With r²SCAN, we obtain for the (001) surface of La27CrIr17 (space group P1) a specific surface energy of 0.8 J/m2.
With r2SCAN+rVV10, we obtain for the (101) surface of BaZnSbF (space group P4/nmm) a specific surface energy of 0.6 J/m2.
With r2SCAN+rVV10, we obtain for InPb2Sb (space group I-42d) a heat of formation of 0.1 eV/atom.
With r²SCAN, we obtain for the (102) surface of La3Ta2N6 (space group I4/mmm) a WF of 2.8 eV.
Calculations on M-GdNbO4 with r2SCAN+rVV10 yield a net magnetic moment μ of 0.0 μB per atom.
When CdSnAs2 (I-42d) is measured, the band gap is 0.26 eV (chalcopyrite) and the density is 5.71 g/cm³ (chalcopyrite, 298 K). With r2SCANh, we obtain for chalcopyrite CdSnAs2 (space group I-42d) a computed minimum direct energy gap of 0.36 eV, a calculated density of 5.62 g/cm^3 and a decomposition energy (negative if stable) of -66 meV/atom.
With r²SCAN, we obtain for the (130) surface of Zr4AlN2 (space group Cmcm) a ΔE_ads of undissociated H2O at the r²SCAN level of -0.90 eV.
With r2SCAN, against HSE06's band edges, we obtain for interstitial gallium in CuInSnSe4 (space group I-4) a depth of the defect's deepest level from the nearer band edge of 0.60 eV.
With r²SCAN, we obtain for SmScSi (space group I4/mmm) a heat of formation of -0.7 eV/atom.
Calculations on Li3Cr2(PO4)2F2 (space group P-1) with r2SCAN+U yield a heat of formation of -2.6 eV/atom.
Calculations on Co4Be3Ge (space group P4/mmm) with r2SCAN+rVV10 yield a volume per atom of 9 Å³ per atom.
With r2SCAN+rVV10, we obtain for the (10-11) surface of NaSbTe2 (space group R-3m) a specific surface energy of 0.4 J/m2.
Calculations on interstitial nitrogen in Ca6Si2O (space group P21/c) with the study of a defect (r2SCAN, against HSE06's band edges) yield a defect formation energy at mid-gap under the most favorable growth conditions of -0.99 eV and a midgap interstitial formation energy E_form relative to the elemental phase of -3.68 eV.
Measurements on CeP (Fm-3m) find an ordered moment of 0.8 μB (for Ce). Calculations on CeP (space group Fm-3m) with r2SCAN+rVV10 (remark: the magnetic order is undecided) yield a largest atom-resolved magnetic moment of 0.84 μ_B, a spontaneous magnetization of 0.20 T, a spin polarization ratio at the Fermi energy (absolute value) of 86 % and a lowest energy among non-FM spin configurations, referenced to FM of 2 meV per magnetic atom.
Calculations on NaLi23Nb8O32 (space group Cm) with HSE yield a net magnetic moment μ of 0.0 μB per atom.
Calculations on NaYTe4 (space group P4/nbm) with an optimally tuned hybrid (PBE-based) yield a tuned fraction of short-range exact exchange of 29.0 % and a quadratic spread of the Wannier function used to tune the functional of 3.41 Å².
Calculations on Rb24MgCd7I40 (space group I-4m2) with HSEsol yield a computed electronic band gap of 3.6 eV.
With r²SCAN, we obtain for the (110) surface of Zr4MnCu (space group P4/mcc) a WF of 3.3 eV.
With r²SCAN, we obtain for NdCo9Si2 (space group I41/amd) a Wulff shape elongation of 1.062, a flatness of the equilibrium crystal habit of 1, a weighted surface energy γ̄ (Wulff shape) of 2.06 J/m2, an E_form (5 nm NP) of 0.007 eV/atom and a degree of sphericity of the equilibrium crystal habit of 0.98.
With r²SCAN, we obtain for the (21-30) surface of YMgAg (space group P-62m) a specific surface energy of 1.1 J/m2.
Calculations on MnGa2O4 (space group Fd-3m) with r2SCAN+rVV10 yield a heat of formation of -2.1 eV/atom.
With the study of a defect in HSE06 (with r2SCAN+rVV10's lattice and size correction), we obtain for substitutional niobium on the hafnium site in 1T-HfS2 a donor level below the CBM (HSE06) of 0.92 eV, a HSE06 defect acceptor level above the VBM of 1.44 eV and a deepest defect level from the nearest band edge (HSE06) of 0.92 eV.
With HSE, we obtain for Ag2CdSnSe3S (space group Cm) a computed minimum direct energy gap of 0.82 eV and a computed band gap with SOC of 0.78 eV.
With r2SCAN+rVV10, we obtain for Ga3Se2S2 (space group C2/m) a net magnetic moment μ of 0.0 μB per atom.
With the study of a defect (r2SCAN+rVV10, against HSE06's band edges), we obtain for substitutional tellurium on the iodine site in SnI4 (space group P21/c) a defect formation energy at mid-gap under the most favorable growth conditions of 1.18 eV.
With r2SCAN+U, we obtain for RbCrF4 (space group C2/c) a net magnetic moment μ of 0.0 μB per atom.
With r²SCAN, we obtain for fcc Fe23B6 a shear modulus of 91 GPa and a tensile modulus of 235 GPa.
With r²SCAN, we obtain for the (0001) surface of Y3Zr2N4 (space group P-3m1) a ΔE_ads of undissociated H2O at the r²SCAN level of -0.84 eV.
With r²SCAN, we obtain for Gd4Zr3O12 (space group P-1) a shear modulus of 77 GPa and a tensile modulus of 201 GPa.
With r²SCAN, we obtain for Nb2CuSi2 (space group P4/mbm) a net magnetic moment μ of 0.0 μB per atom.
Calculations on the (211) surface of Zr2TaGe2 (space group P4/mbm) with r2SCAN+rVV10 yield a WF of 4.1 eV.
Calculations on the (11-22) surface of Zr5Sb3S (space group P63/mcm) with GGA-PBEsol yield a specific surface energy of 1.2 J/m2.